| Formula | Symmetry | Case | experimental value | Method | Remark | Result |
|---|---|---|---|---|---|---|
| wurtzite AlP | - | (101̄0) slab, film thickness 10.0 Å | - | r2SCAN meta-GGA | - | surface energy γ 0.92 J m-2 |
| orthorhombic GeSe | - | sheet, 3L | GeSe (Pnma): electron affinity 4.27 eV (ionisation energy less the band gap) | DFT-LDA | - | conduction band minimum below the vacuum level 4.02 eV |
| PbNbO₃ | Pm3̄m | - | - | r2SCAN+rVV10 | - | mean atomic volume 13.3 Å3/atom |
| CuZnS2 | P-4m2 | neutral S vacancy, 32-atom cell | - | DFT-LDA | - | N(E) within ~0.4 eV of EF 0.493 states/eV per atom |
| zinc blende GaN | F4̄3m | (110) slab, film thickness 11.1 Å | GaN (P63mc): electron affinity 4.1 eV | HSE06@PBE | - | conduction band minimum below the vacuum level 3.83 eV |
| PtTe₂ | P3̄m1 | (101̄0) slab, film thickness 3.5 Å | - | DFT (PBE) | - | surface energy γ 0.25 J m-2 |
| body-centered tetragonal In | - | (110) slab, film thickness 4.9 Å | In (I4/mmm): mean surface energy 0.6 J/m² | r2SCAN meta-GGA | - | surface energy γ 0.46 J m-2 |
| Na₂LiGa₃S₃Se₃ | P31m | (101̄0) slab, film thickness 11.1 Å | - | DFT (PBEsol) | doubtful: the cells may differ in a second way, such as a distortion that only some of them made, so their differences needn't come from the stated change | computed band gap 2.05 eV |
| SiO₂ | I4₁/amd | (100) slab, film thickness 5.3 Å | bulk SiO2 (P42/mnm): optical gap 8.75 eV (single crystal, 290 K, optical absorption threshold) | r2SCAN+rVV10 | - | computed smallest direct gap 5.045 eV |
| HfTi₂N₃ | I4/mmm | neutral Hf vacancy (VHf), 30-atom supercell | - | r2SCAN meta-GGA | - | average outward relaxation of the first-neighbor shell around the defect 0.093 Å; maximum host-atom displacement 0.139 Å |
| SrAlSnH | P3m1 | (112̄0) slab, film thickness 8.9 Å | - | DFT-LDA | - | conduction band minimum below the vacuum level 3.72 eV |
| HfTiSi₂ | Pmn2₁ | - | - | DFT (PBE) | - | N(E) within ~0.2 eV of EF 0.279 states/eV per atom |
| zinc blende CdS | F4̄3m | Br replacing S (BrS), on 1 of 16 sublattice sites | - | DFT (PBEsol) | doubtful | energy of substitution 0.75 eV |
| TlCl | Fm3̄m | (001) slab, film thickness 9.8 Å | - | WC | doubtful: it includes the strain energy of another functional's geometry | surface energy γ 0.09 J m-2 |
| Mg₂SnSiN₄ | I4̄ | neutral Si vacancy (VSi), relative to the pure elements, supercell of 40 atoms | - | DFT (PBE) | - | defect formation energy 11.30 eV |
| BaAg₂TiSe₄ | I222 | (010) slab, film thickness 3.7 Å | - | DFT (PBEsol) | - | conduction band minimum below the vacuum level 4.14 eV |
| TiP-type HfP | - | (112̄0) slab, film thickness 5.4 Å | - | DFT (PBEsol) | - | N(E) within ~0.2 eV of EF 0.433 states/eV per atom |
| 2H-CuGaO₂ | - | Mn replacing Cu (MnCu), on 1 of 8 sublattice sites | - | DFT (PBE) | - | a 3.015 Å; cell parameter along the c axis 11.62 Å; mean dopant-site bond length (CN = 2) 1.903 Å; lattice volume change on a per-atom basis 0.586 % |
| B1 AgCl | - | (001) slab, film thickness 16.3 Å | - | PET-MAD-S 1.6 (machine-learned potential) | - | surface energy γ 0.20 J m-2 |
| InTe-II | - | (001) slab, film thickness 12.6 Å | - | DFT (PBE) | - | surface energy γ 0.15 J m-2 |
| MoSSe | Imm2 | sheet, 2L | - | optB88-vdW | - | ionization potential (IP) 5.37 eV |
| SnHf₂SiO₈ | Pm | - | - | DFT (PBEsol) | - | average distance from Hf to its 6 nearest neighbors 2.061 Å |
| PdPt₂Co₃O₆ | C2/m | - | - | DFT-LDA | - | heat of formation -1.19 eV/atom |
| Ti | P6/mmm | (11-20) surface, 6.8 Å film | bulk Ti (P63/mmc): band gap 0 eV (a metal, no gap) | DFT (PBE) | - | computed band gap 0.00 eV |